formula	space group	system	theory	remark	formation energy [eV/atom]	experiment
LaTaO4	I-4m2	-	GGA-PBEsol	-	-3.16	-
W5Ge2Si8	C2/m	-	optB88-vdW	doubtful: it includes the strain energy of another functional's geometry	-0.11	-
ordered Hf$_{0.75}$Zr$_{0.25}$N	Pmmm	-	WC	-	-1.94	-
platinum diarsenide	P$\bar{3}$m1	-	GGA-PBE	-	-0.20	PtAs2 (Pa-3): formation enthalpy -176 kJ/mol (give or take 0.051, at 298 K, from decomposition pressures by torsion effusion)
Ti$_{5}$Ta$_{3}$Si$_{8}$	Pmm2	-	GGA-PBE	-	-0.42	-
TiHfGeSi$_{3}$	C2	-	GGA-PBEsol	-	-0.58	-
Ga$_{2}$AlP$_{3}$O$_{12}$	C2	-	SevenNet-0 (machine-learned potential)	-	-2.34	-
NbTiN$_{2}$	P3m1	-	GGA-PBEsol	doubtful: it includes the strain energy of another functional's geometry	-1.38	-
NbSeTe	P6$_{3}$mc	-	DFT-LDA	doubtful: it includes the strain energy of another functional's geometry	-0.66	-
YLaO$_{2}$H$_{2}$	P4/nmm	-	GGA-PBE	-	-2.23	-
L12 FeCu3	Pm-3m	-	GGA-PBEsol	not the ground state	0.24	-
chalcopyrite copper gallium diselenide	-	-	GGA-PBEsol	-	-0.46	formation enthalpy -316.6 kJ/mol, or -0.8203 eV/atom
Ag$_{3}$Ca$_{3}$Sb$_{2}$As	P$\bar{6}$2m	-	WC	-	-0.77	-
Li4SiO4	Cmcm	-	LAK	-	-2.59	Li4SiO4 (P21/m): formation enthalpy -552.5 kcal/mol (298 K, crystalline, from the elements)
ZrHfSiO$_{6}$	P1	-	GGA-PBE	doubtful: it includes the strain energy of another functional's geometry	-3.05	-
boron nitride	Fmm2	-	optB88-vdW	-	-1.44	BN (hexagonal, P63/mmc): formation enthalpy -254.4 kJ/mol (298 K)
ordered FeGe$_{0.5}$Si$_{0.5}$	P$\bar{6}$m2	-	r²SCAN	doubtful: it includes the strain energy of another functional's geometry	-0.06	-
InBi$_{2}$SbS$_{2}$Te$_{4}$	Pm	-	r²SCAN+D4	doubtful: it includes the strain energy of another functional's geometry	-0.35	-
AlScBaB$_{2}$O$_{7}$	R3	-	MACE-MPA-0 (machine-learned potential)	-	-3.06	-
aluminum tantalate	Pbcn	-	GGA-PBE	doubtful: it includes the strain energy of another functional's geometry	-2.95	-
Al$_{2}$Mg$_{3}$Si$_{3}$N$_{8}$	Pm	-	SevenNet-l3i5 (machine-learned potential)	-	-1.12	-
RbCd4As3	P4/mmm	-	LAK	doubtful: it includes the strain energy of another functional's geometry	-0.35	-
SiC$_{3}$	Cc	-	DFT-LDA	-	0.64	-
NiPtCo$_{2}$Fe$_{2}$	Amm2	-	MACE-MPA-0 (machine-learned potential)	-	-0.06	-
B2NP	R3m	-	r²SCAN	doubtful: it includes the strain energy of another functional's geometry	-0.30	-
MoW$_{2}$S$_{6}$O$_{3}$	Cmmm	-	LAK	doubtful: it includes the strain energy of another functional's geometry	-0.81	-
Bi$_{3}$SbTe$_{6}$	Pm	freestanding sheet, 1 layer thick	PBE+D3(BJ)	-	-0.11	-
LaGe$_{2}$NbO$_{8}$	I$\bar{4}$m2	-	WC	doubtful: it includes the strain energy of another functional's geometry	-2.27	-
ordered Si$_{0.5}$Ge$_{0.5}$	P$\bar{3}$m1	-	GGA-PBEsol	doubtful: it includes the strain energy of another functional's geometry	0.04	-
Hg$_{3}$SI	Pm$\bar{3}$m	-	PET-OMAD-S (machine-learned potential)	-	0.03	-
WNb$_{3}$Si$_{8}$	Immm	-	r²SCAN+SOC	doubtful: it includes the strain energy of another functional's geometry	-0.39	-
Ba$_{4}$SO$_{3}$	Pm$\bar{3}$m	-	DFT-LDA	doubtful: it includes the strain energy of another functional's geometry	-2.45	-